First-principles data

formula	space group	system	theory	remark	result	measured
ordered Sn0.125Ge0.875	Pmm2	neutral Ge-on-Sn antisite defect, 32 atoms/cell	DFT-LDA	-	density of states within about 0.4 eV of the Fermi level 0.059 states/eV per atom	-
AgAu	P-6m2	neutral native Au interstitial, 36 atoms/cell	DFT (PBE)	doubtful	density of states within about 0.4 eV of the Fermi level 0.285 states/eV per atom	-
CaMg2	P63/mmc	neutral Mg vacancy defect (12-fold site), 36 atoms/cell	r²SCAN+D4	-	density of states within about 0.4 eV of the Fermi level 0.606 states/eV per atom	-
ordered PtS0.5Se1.5	P3m1	-	DFT-LDA	-	density of states within about 0.4 eV of the Fermi level 0.252 states/eV per atom	-
Li2Mg	Cmcm	(100) surface, 12.2 Å film	DFT (PBE)	-	density of states within about 0.4 eV of the Fermi level 0.546 states/eV per atom	-
Mo2SeTe7V2	P3m1	-	rVV10	-	density of states within about 0.4 eV of the Fermi level 0.398 states/eV per atom; spin polarisation near the Fermi level -9.95 %; largest spin moment on one atom 0.950 μB	-
ordered Ta0.2Nb0.8N	P-6m2	neutral Nb vacancy defect (site 1 of 2), 40 atoms/cell	rev-vdW-DF2	-	density of states within about 0.4 eV of the Fermi level 0.235 states/eV per atom	-
BaCr2As2	I4/mmm	-	DFT (PBEsol)	not the ground state	density of states within about 0.4 eV of the Fermi level 0.923 states/eV per atom; spin polarisation near the Fermi level 7.19 %; largest spin moment on one atom 1.701 μB	ordered moment = 1.88 μB (ThCr2Si2 type tetragonal, for Cr, 2 K, powder neutron diffraction)
C3Pb3Si2	-	neutral C vacancy defect (site 2 of 3) in a sheet, 32 atoms/cell	DFT (PBE)	doubtful	density of states within about 0.4 eV of the Fermi level 0.268 states/eV per atom	-
Pd5CdSe	P4/mmm	Al substituting for Cd, 1 in 4	r2SCAN meta-GGA	-	density of states within about 0.4 eV of the Fermi level 0.338 states/eV per atom	-
2H-S2Ta	P63/mmc	neutral S vacancy defect, 24 atoms/cell	PBE+D3(BJ)	doubtful	density of states within about 0.4 eV of the Fermi level 0.494 states/eV per atom	-
rock-salt HfN	-	-	DFT-LDA	-	density of states within about 0.4 eV of the Fermi level 0.292 states/eV per atom; shear modulus (Hill average) 178.9 GPa; Young's modulus (Hill average) 448.6 GPa; elastic constant C11 693.8 GPa; elastic constant C12 107.9 GPa; elastic constant C44 127.2 GPa	shear modulus = 202 GPa (cubic), Young's modulus = 464 GPa (NaCl type), C11 = 679 GPa (295 K, neutron scattering), C12 = 119 GPa (295 K, neutron scattering), C44 = 150 GPa (295 K, neutron scattering)
delta-MoN	P63mc	-	rVV10	-	density of states within about 0.4 eV of the Fermi level 0.401 states/eV per atom	-
IrNiGe2	Pmn21	-	DFT (PBEsol)	-	density of states within about 0.4 eV of the Fermi level 0.257 states/eV per atom	-
O6ReW	Pmma	substitutional As impurity at the O site (site 1 of 5), x_As = 8.33%	revPBE	-	density of states within about 0.4 eV of the Fermi level 0.204 states/eV per atom	-
Si4TaTi	F222	neutral Si vacancy defect (next to 9 Si, 2 Ta and 3 Ti), 36 atoms/cell	DFT (PBE)	-	density of states within about 0.4 eV of the Fermi level 0.346 states/eV per atom	-